Computed values

monoclinic Pt<sub>2</sub>AgNiSi<sub>4</sub> (Pm), biaxial ε<sub>∥</sub> = +1.5%, (001) plane
functional: r²SCAN
density of states N(E) averaged over approximately E<sub>F</sub> ± 0.2 eV: 0.311 states/eV per atom
strain energy per atom: 3.934 meV/atom
half-trace of the in-plane stress tensor (compression negative): 2.809 GPa

tetragonal MnCo<sub>3</sub>Pt<sub>2</sub>Ni<sub>2</sub> (P-4m2), pressurized to 4 GPa
functional: GGA-PBEsol
density of states N(E) averaged over approximately E<sub>F</sub> ± 0.2 eV: 1.107 states/eV per atom
spin polarization ratio near the Fermi energy: -16.80 %
largest local magnetic moment (spin contribution): 3.200 μB

cubic NbAg<sub>3</sub> (Fm-3m)
functional: mBEEF
density of states N(E) averaged over approximately E<sub>F</sub> ± 0.2 eV: 0.436 states/eV per atom
mean Fermi velocity ⟨v<sub>F</sub>⟩: 4.051 10⁵ m/s

tetragonal BaMg<sub>2</sub>LaFe (P4/mmm), biaxial ε<sub>∥</sub> = -2%, (001) plane
functional: LAK
density of states N(E) averaged over approximately E<sub>F</sub> ± 0.2 eV: 0.781 states/eV per atom

tetragonal Hf<sub>2</sub>Rh<sub>3</sub> (I4/mmm)
functional: vdW-DF
density of states N(E) averaged over approximately E<sub>F</sub> ± 0.2 eV: 0.584 states/eV per atom

rhombohedral TiVN<sub>2</sub> (R-3m), biaxial ε<sub>∥</sub> = -1.5%, (0001) plane
functional: TM
density of states N(E) averaged over approximately E<sub>F</sub> ± 0.2 eV: 0.580 states/eV per atom

EuCu2Si2 (I4/mmm), at 16 GPa
functional: PBEsol+SOC
density of states N(E) averaged over approximately E<sub>F</sub> ± 0.2 eV: 1.148 states/eV per atom
largest local magnetic moment (spin contribution): 6.295 μB
maximum on-site orbital magnetic moment (absolute value): 0.564 μB

Fe3Pt2Ni (C2/m)
functional: r²SCAN
density of states N(E) averaged over approximately E<sub>F</sub> ± 0.2 eV: 0.571 states/eV per atom
spin polarization ratio near the Fermi energy: -49.08 %
largest local magnetic moment (spin contribution): 3.183 μB

CoFeAl (I4mm)
functional: LDA (VWN)
density of states N(E) averaged over approximately E<sub>F</sub> ± 0.2 eV: 0.685 states/eV per atom
mean Fermi velocity ⟨v<sub>F</sub>⟩: 2.913 10⁵ m/s
spin polarization ratio near the Fermi energy: -30.40 %
largest local magnetic moment (spin contribution): 1.926 μB

monoclinic Pd<sub>6</sub>Pt (C2/m)
functional: HSE
density of states N(E) averaged over approximately E<sub>F</sub> ± 0.2 eV: 1.266 states/eV per atom

CuClI (P-1), +1.5% uniaxial strain along [100], other dimensions held
functional: PBEsol+D3(BJ)
density of states N(E) averaged over approximately E<sub>F</sub> ± 0.2 eV: 0.593 states/eV per atom

orthorhombic Co<sub>5</sub>Cu<sub>3</sub> (Pmm2)
functional: GGA-PBEsol
density of states N(E) averaged over approximately E<sub>F</sub> ± 0.2 eV: 0.999 states/eV per atom
spin polarization ratio near the Fermi energy: -65.90 %
largest local magnetic moment (spin contribution): 1.610 μB

orthorhombic TiNi<sub>2</sub>Si<sub>6</sub> (Immm), biaxial ε<sub>∥</sub> = -1%, (010) plane
functional: GGA-PBEsol
density of states N(E) averaged over approximately E<sub>F</sub> ± 0.2 eV: 0.412 states/eV per atom
strain energy per atom: 1.783 meV/atom
half-trace of the in-plane stress tensor (compression negative): -2.126 GPa

trigonal CoNi<sub>2</sub>In<sub>3</sub> (P-3m1)
functional: AM05
density of states N(E) averaged over approximately E<sub>F</sub> ± 0.2 eV: 0.747 states/eV per atom
spin polarization ratio near the Fermi energy: -16.50 %
largest local magnetic moment (spin contribution): 0.306 μB

hexagonal LiEuBi (P6<sub>3</sub>/mmc)
functional: GGA-PBEsol
density of states N(E) averaged over approximately E<sub>F</sub> ± 0.2 eV: 2.198 states/eV per atom
spin polarization ratio near the Fermi energy: 99.09 %
largest local magnetic moment (spin contribution): 6.618 μB

Y4BiSbS4 (P4/mmm)
functional: OFR2
density of states N(E) averaged over approximately E<sub>F</sub> ± 0.2 eV: 0.572 states/eV per atom

trigonal NbNi<sub>2</sub>Pt<sub>3</sub>Al<sub>2</sub> (P3m1)
functional: MS-B86bl
density of states N(E) averaged over approximately E<sub>F</sub> ± 0.2 eV: 0.513 states/eV per atom

cubic PtCu<sub>3</sub> (Pm-3m)
functional: vdW-DF
density of states N(E) averaged over approximately E<sub>F</sub> ± 0.2 eV: 0.396 states/eV per atom

tetragonal BaPtSi<sub>3</sub> (I4mm), biaxial ε<sub>∥</sub> = -3%, (001) plane
functional: WC
density of states N(E) averaged over approximately E<sub>F</sub> ± 0.2 eV: 0.294 states/eV per atom
strain energy per atom: 21.41 meV/atom
half-trace of the in-plane stress tensor (compression negative): -6.185 GPa

Au2LiSb (P4/mmm)
functional: DFT-LDA
density of states N(E) averaged over approximately E<sub>F</sub> ± 0.2 eV: 0.380 states/eV per atom
mean Fermi velocity ⟨v<sub>F</sub>⟩: 7.081 10⁵ m/s

cubic Mn<sub>3</sub>Sn (Fm-3m), uniaxial strain ∥ [001]: -4.5%, transverse dimensions constant
functional: rVV10
remark: not the ground state; doubtful
density of states N(E) averaged over approximately E<sub>F</sub> ± 0.2 eV: 0.715 states/eV per atom
mean Fermi velocity ⟨v<sub>F</sub>⟩: 1.834 10⁵ m/s
spin polarization ratio near the Fermi energy: 93.45 %
largest local magnetic moment (spin contribution): 2.836 μB
magnetocrystalline anisotropy energy (MAE, easy axis positive): -0.025 meV/atom
magneto-crystalline anisotropy energy (MAE) per volume (positive values favour an easy axis): -0.308 MJ/m³
measured: unstrained Mn3Sn (hexagonal, AB-stacked breathing kagome, P63/mmc): ordered moment 3 μB (for Mn, neutron diffraction)

hexagonal HfTiP (P-62m), under uniaxial strain of +1% in the [11-20] direction
functional: WC
density of states N(E) averaged over approximately E<sub>F</sub> ± 0.2 eV: 0.925 states/eV per atom

tetragonal Zr<sub>3</sub>W<sub>2</sub> (I4/mmm), under uniaxial strain of +1.6% in the [001] direction
functional: BLYP
density of states N(E) averaged over approximately E<sub>F</sub> ± 0.2 eV: 1.470 states/eV per atom

hexagonal ScRhGe (P-62m), under uniaxial strain of -1.6% in the [11-20] direction
functional: vdW-DF2
density of states N(E) averaged over approximately E<sub>F</sub> ± 0.2 eV: 0.406 states/eV per atom

hexagonal Sc<sub>3</sub>O (P6<sub>3</sub>22), biaxial ε<sub>∥</sub> = +0.5%, (0001) plane
functional: HSE
density of states N(E) averaged over approximately E<sub>F</sub> ± 0.2 eV: 0.605 states/eV per atom

tetragonal La<sub>2</sub>Pt<sub>5</sub>Si<sub>2</sub> (P4/mmm)
functional: HSEsol
remark: doubtful
density of states N(E) averaged over approximately E<sub>F</sub> ± 0.2 eV: 0.310 states/eV per atom

tetragonal ordered RhPdSb<sub>0.5</sub>As<sub>0.5</sub> (P4mm)
functional: v2-sregTM
density of states N(E) averaged over approximately E<sub>F</sub> ± 0.2 eV: 0.160 states/eV per atom

orthorhombic Ti<sub>4</sub>IrZn<sub>3</sub> (Pmmm)
functional: OFR2
density of states N(E) averaged over approximately E<sub>F</sub> ± 0.2 eV: 0.860 states/eV per atom

Hf4Ru3Zn (P4/mmm)
functional: GGA-PBEsol
density of states N(E) averaged over approximately E<sub>F</sub> ± 0.2 eV: 0.275 states/eV per atom
modulus of rigidity (Hill average): 89.56 GPa
Young's modulus (Voigt–Reuss–Hill average): 231.1 GPa
single-crystal elastic constant C11: 333.6 GPa
single-crystal elastic constant C12: 115.3 GPa
single-crystal elastic constant C13: 122.7 GPa

hexagonal Os<sub>3</sub>Ge (P6<sub>3</sub>/mmc)
functional: r²SCAN
density of states N(E) averaged over approximately E<sub>F</sub> ± 0.2 eV: 1.062 states/eV per atom

monoclinic Ni<sub>5</sub>Si (C2/m), at the lattice parameters of Cu<sub>5</sub>Si
functional: GGA-PBEsol
density of states N(E) averaged over approximately E<sub>F</sub> ± 0.2 eV: 1.371 states/eV per atom
spin polarization ratio near the Fermi energy: -27.12 %
largest local magnetic moment (spin contribution): 0.206 μB

tetragonal Hf<sub>2</sub>Sn (I4/mmm), biaxial ε<sub>∥</sub> = +3%, (001) plane
functional: DFT-LDA
remark: doubtful: the average over energy may be far from the value at the Fermi level itself, and can even change the other way
density of states N(E) averaged over approximately E<sub>F</sub> ± 0.2 eV: 0.586 states/eV per atom